Q: What does r2SCAN give for CdCoNiPb in F-43m (with the lattice vectors of CdRhNiPb)?
A: The density of states within about 0.2 eV of the Fermi level is 0.387 states/eV per atom, the mean Fermi velocity is 5.961 10⁵ m/s, the spin polarisation near the Fermi level is -22.54 % and the largest spin moment on one atom is 1.675 μB.

Q: What does PBEsol give for InAlS2 in P-1?
A: The volume is 23.3 Å³/atom.

Q: What does HSE06 give for Pb5S4Te in R-3m?
A: The lattice constant a is 4.295 Å, the lattice constant c is 52.62 Å, the density is 7.657 g/cm³, the mean distance to the nearest neighbour is 3.016 Å, the shortest distance from Te to its first shell of neighbours is 3.205 Å and the longest distance from Te to its first shell of neighbours is 3.205 Å.

Q: What does r2SCAN+D3(BJ) give for GeO2 in I-42d?
A: The volume is 15.6 Å³/atom.
In experiments on GeO2 (P42/mnm), the volume is 9.23 Å³/atom (diffraction).